| compound | symmetry | case | functional | remark | result | experiment |
|---|---|---|---|---|---|---|
| Pt6GeSi2 | P-62m, no. 189 | - | PET-OMAD-S (machine-learned potential) | - | Hill shear modulus 26.30 GPa; modulus of elasticity (Hill average) 75.74 GPa; single-crystal elastic constant C11 234.5 GPa; single-crystal elastic constant C12 224.1 GPa; single-crystal elastic constant C13 188.4 GPa; single-crystal elastic constant C33 229.5 GPa | - |
| MgHgZn2O4 | Pm, no. 6 | - | RPBE | - | calculated electronic band gap 0.2 eV | - |
| Nb8AsP7 | C2 | +0.75% biaxial strain in the (001) plane | PET-MAD-S 1.6 (machine-learned potential) | - | E(ε) − E(0) 2.064 meV atom⁻¹; ⟨σ_∥⟩ (tension positive) 2.736 GPa | - |
| Ni2AgSn | Fm-3m, no. 225 | +2.4% (111) biaxial strain | revPBE | - | calculated electronic band gap 0.0 eV | - |
| SnSi9 | I-4 | - | PET-OMat-S (machine-learned potential) | - | single-crystal elastic constant C44 65.13 GPa; VRH Poisson's ratio 0.225; estimated Vickers hardness (empirical correlation) 8.119 GPa; longitudinal wave velocity of the polycrystalline aggregate 7.289 km s⁻¹; polycrystalline transverse sound velocity 4.342 km s⁻¹; Θ_D (elastic) 513.6 K | - |
| wurtzite CdSe | P63mc, no. 186 | -0.5% [0001] uniaxial strain | PET-OMat-S+D3(BJ) (machine-learned potential) | - | E(ε) − E(0) 0.125 meV atom⁻¹; uniaxial normal stress (compression negative) -0.282 GPa | - |
| Sr2HfTiO6 | P4/m, no. 83 | -0.75% (001) biaxial strain | MACE-MPA-0 (machine-learned potential) | - | E(ε) − E(0) 1.378 meV atom⁻¹; ⟨σ_∥⟩ (tension positive) -2.268 GPa | - |
| tsumoite (BiTe) | - | -1.5% (0001) biaxial strain | DFT (LDA) | doubtful: so small a gap may close between the k-points | calculated electronic band gap 0.0 eV | - |
| CuAl3 | Pm-3m, no. 221 | - | DFT-PBE | - | DOS near E_F (about ±0.2 eV) 0.350 states/eV per atom; mean Fermi speed 12.43 10⁵ m/s | - |
| NiCo2SiGe | P3m1, no. 156 | sheared by +2.25% between the [11-20] and [0001] axes | DFT-PBEsol | - | DOS near E_F (about ±0.2 eV) 0.778 states/eV per atom; E(ε) − E(0) 1.317 meV atom⁻¹; tangential stress 1.584 GPa | - |
| Co3Pt2Pd2 | I4/mmm, no. 139 | - | DFT-PBE | - | ρ 13.60 g cm⁻³; average nearest-neighbor distance 2.584 Å; lattice parameter a 2.708 Å; c-axis length 25.97 Å; average distance from the Pd site to its 12 nearest neighbors 2.789 Å | - |
| 2H-SiC | - | wurtzite starting geometry | SevenNet-0 (machine-learned potential) | - | energy relative to the R3m phase -658.2 meV atom⁻¹ | - |
| In2SnSiO7 | Cm, no. 8 | - | SevenNet-l3i5 (machine-learned potential) | - | enthalpy of formation -1.9 eV per atom | - |
| hexagonal close-packed Y | - | - | DFT-r2SCAN | - | V/N 33 Å³ per atom | volume = 33.01 Å³/atom (diffraction) |
| SnGePb14 | P-42m | - | DFT-PBE | - | enthalpy of formation 0.2 eV per atom | - |
| InGaPSb | R3m, no. 160 | -2.4% [0001] uniaxial strain | DFT-PBE | - | calculated electronic band gap 0.0 eV | - |
| Ba2TiVS6 | P-3m1 | +0.75% biaxial strain in the (11-20) plane | DFT (LDA) | - | E(ε) − E(0) 0.887 meV atom⁻¹; ⟨σ_∥⟩ (tension positive) 0.964 GPa | - |
| Ba3HfTi2O9 | Pmm2, no. 25 | - | DFT (LDA) | doubtful: it includes the strain energy of another functional's geometry | enthalpy of formation -3.5 eV per atom | - |
| CsKAgSbCl6 | F-43m | - | DFT-r2SCAN | - | V/N 30 Å³ per atom | - |
| GeS | Ibam | - | RPBE | doubtful: it includes the strain energy of another functional's geometry | E − E_rocksalt 65.57 meV atom⁻¹ | - |
| RhCo3 | Cmmm, no. 65 | - | WC | - | magnetic moment 1.4 Bohr magnetons per atom | - |
| Ni4GeSi3 | R3, no. 146 | +3% (0001) biaxial strain | DFT-PBEsol | - | lattice parameter a 6.554 Å; c-axis length 7.638 Å; ρ 6.867 g cm⁻³; average nearest-neighbor distance 2.373 Å; shortest bond length from Si to its first coordination sphere 2.370 Å; largest Si–ligand distance in the first coordination shell 2.867 Å | - |
| YScAlN3 | P3m1 | - | WC | doubtful: the gap is so narrow that the bands may be inverted | hole conductivity effective mass (directional harmonic mean) 0.428 m_e | - |
| Zr3TiSiAl3 | Pm, no. 6 | - | DFT-PBEsol | doubtful: it includes the strain energy of another functional's geometry | enthalpy of formation -0.5 eV per atom | - |
| Cd2SSe | P4/mmm | -1.6% uniaxial strain along [001] | r²SCAN+D4 | - | V/N 21 Å³ per atom | - |
| Al4P3As | Cm, no. 8 | - | PW91 | - | hole conductivity effective mass (directional harmonic mean) 0.317 m_e | - |
| Ti3NiSi4 | Pmm2, no. 25 | pressure: 16 GPa | DFT-r2SCAN | - | V/N 12 Å³ per atom | - |
| Ba2CaSn3O9 | Cmmm, no. 65 | - | MACE-MPA-0 (machine-learned potential) | - | V/N 14 Å³ per atom | - |
| PbTi2NbO6 | P4/mmm | - | DFT (LDA) | - | magnetic moment 0.0 Bohr magnetons per atom | - |
| In2GaAlO6 | R3, no. 146 | pressure: 6 GPa | DFT-PBEsol | - | V/N 11 Å³ per atom | - |
| Sn4S5Se3 | P3m1, no. 156 | +0.8% (0001) biaxial strain | PBE+D3(BJ) | - | E(ε) − E(0) 1.201 meV atom⁻¹; ⟨σ_∥⟩ (tension positive) 1.042 GPa | - |
| Pd2GeSi | Pmn21, no. 31 | - | PET-OMat-S (machine-learned potential) | - | bulk modulus K 134 GPa | - |